First-principles data

Compound, Symmetry, Functional, ΔHf [eV atom⁻¹], observed
Y₅Mg₂₄, I4̄3m, PBEsol, -0.1, formation enthalpy = -217.5 kJ/mol (calorimetry)